First-principles data

rev-vdW-DF2 gives rubidium iodide [F-43m] a volume per atom of 69.2 Å³/atom. When RbI (Fm-3m) is measured, the volume is 49.21 Å³/atom (diffraction).
DFT-r2SCAN predicts that Zr3Bi [I-4] has a volume per atom of 24.2 Å³/atom.
HSEsol predicts that Li5GaSe4 [P-42m] has a volume per atom of 20.5 Å³/atom.
r2SCAN+rVV10 gives Ta2NiTe3 [C2/m] a volume per atom of 23.4 Å³/atom.
DFT-r2SCAN predicts that europium thiosilicate [P2_1] has a volume per atom of 23.8 Å³/atom. Measurements on Eu2SiS4 (P21/m) find a volume of 23.93 Å³/atom (100 K, diffraction).
DFT-r2SCAN gives Y2ScIr [P2_1/c] a volume per atom of 25.4 Å³/atom.
DFT-r2SCAN gives Na2Ba2Ir2O9 [C2/c] a volume per atom of 13.3 Å³/atom.
DFT-PBE gives MgFeTi2O6 [R3] a volume per atom of 10.6 Å³/atom.